Ga3BNAs3 (space group Amm2) was studied in DFT-HSE06, where its volume per atom equals 17.3 Å3/atom.
Al5NiSc3 (space group P-62m) was studied in r²SCAN-L, where its volume per atom equals 17.4 Å3/atom.
ordered Sn0.5Ge1.5C (space group P3m1) (under 5 GPa pressure) was studied in DFT (LDA), where its volume per atom equals 15.4 Å3/atom.
As measured, C2F6O3 (P-1) at ambient pressure has a volume of 12.73 Å³/atom (diffraction). Within r²SCAN+rVV10, C2F6O3 (space group P-1) (under 6 GPa pressure) is found to have a volume per atom of 9.4 Å3/atom.